Simulation summary

Compound	Symmetry	Case	Theory	Remark	Result	experiment
InGa3O6	R3	neutral Ga vacancy (site 2 of 3), 40-atom cell	DFT-PBEsol	-	computed width of the largest electronic gap close to E$_F$ 2.205 eV; computed E$_{LUMO}$ − E$_{HOMO}$ 0.000 eV	(In0.25Ga0.75)2O3 (alloy): band gap 4.55 eV (PLD film)
ordered BiSbSe$_{1.5}$Te$_{1.5}$	P$\bar{1}$, No. 2	point defect I$_\text{Se}$ (3-fold site), 1 in 9	DFT (LDA)	doubtful: it includes the strain energy of another functional's geometry	energy of substitution -0.15 eV	-
L12 PtNi$_3$	Pm$\bar{3}$m, No. 221	-	DFT (LDA)	-	net magnetic moment μ 0.60 μB/atom	saturation moment per atom 0.415 μB (Cu3Au type, 0 K, ordered state)
BiSbSTe$_2$	R3m, No. 160	two-dimensional structure, 1 layer	LDA+SOC	-	m$_e$* 0.08 mₑ	-
Ba2OI2	Ibam	-	DFT (r2SCAN)	-	computed width of the largest electronic gap close to E$_F$ 3.394 eV; computed E$_{LUMO}$ − E$_{HOMO}$ 3.394 eV	-
V2Pt5NiSi8	Pm	-	SevenNet-l3i5 (machine-learned potential)	-	formation energy per atom -0.61 eV/atom	-
Ga$_2$AlSb$_3$ (gallium aluminum antimonide)	Imm2, No. 44	(100)-oriented surface, 8.8 Å film	DFT (LDA)	-	CBM depth below vacuum 4.01 eV	-
ZrSnSe$_4$ (zirconium tin selenide)	Imma, No. 74	-	DFT-PBE	-	DOS within ~0.4 eV of E$_F$ 0.280 states/eV per atom	-
Zr$_4$Sc$_2$GaTe$_2$ (zirconium scandium gallium telluride)	Amm2, No. 38	-	PET-OMat-S (machine-learned potential)	-	volume per atom 21.9 A^3/atom	-
1T-PtSe$_2$	P$\bar{3}$m1, No. 164	-	DFT-PBE	-	DOS within ~0.2 eV of E$_F$ 0.244 states/eV per atom	-
MgSiO$_3$	C2/m, No. 12	-	DFT-PBE	-	volume per atom 9.4 A^3/atom	MgSiO3 (Pbca): volume 10.41 Å³/atom (diffraction)
ordered AlTa$_{0.25}$Nb$_{0.75}$O$_4$	Immm, No. 71	neutral point defect Nb$_\text{Al}$ (site 2 of 2), 24-atom cell, from the pure elements	DFT (r2SCAN)	doubtful	formation enthalpy 1.57 eV	-
intermetallic Nb$_3$Ga$_2$	P4/mbm, No. 127	point defect Si$_\text{Ga}$, 12.5% Si	DFT-PBE	-	DOS within ~0.4 eV of E$_F$ 0.411 states/eV per atom	-
Hg2MgZn2S2Te3	Pm	-	SevenNet-l3i5+D3(BJ) (machine-learned potential)	-	formation energy per atom -0.43 eV/atom	-
intermetallic RuNiAl$_3$	I4mm, No. 107	-	SevenNet-l3i5 (machine-learned potential)	-	formation energy per atom -0.63 eV/atom	-
pyrochlore La2Hf2O7	Fd-3m	-	MACE-MPA-0 (machine-learned potential)	-	highest phonon frequency at q = 0 for the cell used in the calculation 718.1 cm⁻¹	-
In2Ga3AlAs6	Cm	neutral In vacancy (site 2 of 2), 36-atom cell, from the pure elements	DFT (r2SCAN)	doubtful	formation enthalpy 3.30 eV	-
corundum-type Ga$_2$O$_3$	-	(0001)-oriented surface, 4.5 Å film	rVV10	doubtful: it includes the strain energy of another functional's geometry	surface energy σ 1.43 J/m2	-
9R Li	-	neutral point defect Li$_\text{i}$, 48-atom cell, from the pure elements	DFT (LDA)	doubtful: it includes the strain energy of another functional's geometry	formation enthalpy 0.53 eV	-
SrCuSb	P63/mmc	Ge substituting for Sb, 1 in 8	DFT-PBEsol	-	DOS within ~0.4 eV of E$_F$ 0.177 states/eV per atom	-
ordered Ga$_{0.4}$Al$_{0.6}$P$_{0.8}$As$_{0.2}$	Cm, No. 8	-	DFT-PBEsol	-	longitudinal wave velocity of the polycrystalline aggregate 6.590 km s⁻¹; transverse wave speed c$_T$ in a polycrystalline solid 3.743 km s⁻¹; θ$_D$ from the mean sound velocity 450.6 K	-
2H-MoSe2	P63/mmc	Sb substituting for Mo, 1 in 8	DFT-PBE	doubtful: it includes the strain energy of another functional's geometry	energy of substitution 4.55 eV	-
GeO$_2$	I4$_1$/amd, No. 141	point defect N$_\text{O}$, 1 in 20	DFT-PBEsol	-	lattice parameter a 3.736 Å; c lattice constant 9.105 Å; average distance from the impurity site to the 3 nearest atoms 1.925 Å; relative variation of the volume per atom 0.651 %	-
Sb$_2$S$_3$	C2/m, No. 12	point defect Pb$_\text{Sb}$ (3-fold site), 1 in 12	r2SCAN+D3(BJ)	-	energy of substitution 0.03 eV	-